Simulation summary

DFT (r2SCAN) run on AgCu2NbSe4 (P-42m) finished: formation energy = -0.58 eV per atom
DFT (r2SCAN) run on Ge1 Mn5 Si2 (No. 38) finished: shear modulus = 80 GPa, Young's modulus = 202 GPa
DFT (r2SCAN) run on intermetallic LaAc4Pt4 (No. 12) finished: formation energy = -1.17 eV per atom
DFT (r2SCAN) run on CsPd2O3 (cesium palladium oxide) (No. 166), (0001) facet finished: surface energy = 0.25 J/m²
DFT (r2SCAN) run on Ag1 Al1 Si1 Te4 (No. 82) finished: formation energy = -0.29 eV per atom
r²SCAN+rVV10 run on Ge1 In1 Te1 (No. 166), temperature: 300, grain: 1 (remark: without scattering by electrons) finished: lattice thermal conductivity in its best direction at 300 K by the Boltzmann equation in r2SCAN = 13.42 W/(m K), mean lattice thermal conductivity with one isotope of each element at 300 K by the Boltzmann equation in r2SCAN = 10.04 W/(m K), lattice thermal conductivity along a at 300 K by the Boltzmann equation in r2SCAN = 13.42 W/(m K), lattice thermal conductivity along b at 300 K by the Boltzmann equation in r2SCAN = 13.42 W/(m K)
DFT (r2SCAN) run on Sc6OsTe2 (P-62m) finished: calculated band gap = 0.00 eV [experiment: band gap = 0 eV (a metal, no gap)]
DFT (r2SCAN) run on B1 Er5 S4 (No. 87) (remark: 4f levels left out) finished: calculated band gap = 0.00 eV